Simulation summary

Task: estimate the DFT (PBEsol) result for Al2AgAuO4 (P-6m2).
Answer: V/N 11.0 Å3/atom

Q: What does r2SCAN meta-GGA give for Cu₂TiSe₂Te (Imm2) ((001) biaxial strain, ε = -3%)?
A: The electron band mass is 1.11 m0.

Task: estimate the SevenNet-0 (machine-learned potential) result for NaIn₂I₃ (Immm).
Answer: G_H 5.31 GPa, modulus of elasticity (Hill average) 14.04 GPa, Poisson's ratio (Voigt–Reuss–Hill average) 0.322, isotropic aggregate V_P 2.167 km s⁻¹, isotropic aggregate V_S 1.111 km s⁻¹ and θ_D from the mean sound velocity 107.7 K

Q: What does HSE06 hybrid DFT give for HfZr₄Se₅Te₅ (P3m1) (uniaxially strained by -1.5% along [11̄00])?
A: The computed energy band gap is 0.00 eV.

Q: What does DFT (PBEsol) give for CrAu₅ (C2/m)?
A: The density of states within about 0.4 eV of the Fermi energy is 0.440 states/eV per atom and the max. atomic spin moment m_s is 3.332 μB.

Q: What does r2SCAN meta-GGA give for Fe₅Ni₄Si₃ (Imm2) (Imm2 ordered phase, 50% dissimilar pairs) (remark: doubtful: it includes the strain energy of another functional's geometry)?
A: The formation energy from the elements is -0.25 eV per atom.

Q: What does r2SCAN meta-GGA give for SrCuMn2F8 (Cmmm) (on the lattice of SrCuFe2F8) (remark: doubtful)?
A: The average nearest-neighbour interatomic distance is 2.071 angstrom and the mean distance between the manganese site and the 6 closest atoms is 2.083 angstrom.

Q: What does SG4 give for Ti₂Ni₃ (Cmcm)?
A: The density of states within about 0.2 eV of the Fermi energy is 0.732 states/eV per atom.

Q: What does HSE06+D3 give for C6H7NSe3 (P21/m)?
A: The computed energy band gap is 1.76 eV.

Q: What does r²SCAN+rVV10 give for AgCuNiSn (Pmmm)?
A: The computed energy band gap is 0.00 eV.

Q: What does MACE-MPA-0 (machine-learned potential) give for NaBaCdBi (F4̄3m)?
A: The G_H is 7.70 GPa, the modulus of elasticity (Hill average) is 20.58 GPa, the C11 is 33.85 GPa, the C12 is 14.65 GPa, the C44 is 6.64 GPa and the Poisson's ratio (Voigt–Reuss–Hill average) is 0.337.

Task: estimate the MACE-MPA-0 (machine-learned potential) result for ZnS (P63/mmc) (remark: doubtful: it relaxed to a cell whose proportions differ from the given one's by over 8%).
Answer: V/N 26.4 Å3/atom
As measured, ZnS (P63mc) has a volume of 19.81 Å³/atom (diffraction).

Task: estimate the PBE+U result for Tl₁₄Mn₂O₉ (P3).
Answer: V/N 26.0 Å3/atom

Task: estimate the HSE06+D3 result for ScSb₃Se₄TeS (Pm) (pressure: 1.5 GPa).
Answer: longest Sc–X distance (X = first-shell neighbor) 2.770 angstrom and volume change -5.505 %

Q: What does HSE06 hybrid DFT give for MgLa₂Cu₃Al₄ (P4̄m2)?
A: The V/N is 20.1 Å3/atom.

Q: What does HSE06 hybrid DFT give for SnPtS₃Se (Pm)?
A: The computed direct band gap is 2.032 eV and the median photon energy hν for optical transitions is 4.551 eV.